* Ni<sub>2</sub>Ta<sub>5</sub> [No. 139]: SevenNet-0 (machine-learned potential) volume 16.1 Å³/atom
* MgAs<sub>2</sub> [No. 98]: PET-MAD-S 1.6 (machine-learned potential) volume 24.4 Å³/atom
* BiSbSeTe<sub>2</sub> [No. 10]: PET-OMAD-S+D3(BJ) (machine-learned potential) volume 28.9 Å³/atom
* RuNb<sub>2</sub> [No. 139]: HSEsol volume 16.0 Å³/atom
* AlCu<sub>3</sub> [No. 166]: HSE12s volume 13.0 Å³/atom
* Y2ZrO3 [I4/mmm]: PBEsol volume 12.9 Å³/atom
* Bi<sub>3</sub>SbSSeTe<sub>4</sub> [No. 8]: SevenNet-0+D3(BJ) (machine-learned potential) volume 31.0 Å³/atom
* Cu<sub>4</sub>Au<sub>5</sub> [No. 139]: EAM (force field) (remark: doubtful: it relaxed to a cell whose proportions differ from the given one's by over 8%) volume 14.8 Å³/atom
* Sn<sub>2</sub>ZrHfSe<sub>8</sub> [No. 2]: HSE06+D3(BJ) volume 24.5 Å³/atom
* Y3CdAl3Ge2 [P-62m]: HSE06 volume 20.9 Å³/atom
* SnGe [No. 51]: PET-OMat-S (machine-learned potential) volume 30.1 Å³/atom
* AlInBa<sub>2</sub>O<sub>5</sub> [No. 74]: r2SCAN volume 15.3 Å³/atom [expt.: AlInBa2O5 (P63/mmc): volume = 15.78 Å³/atom (diffraction)]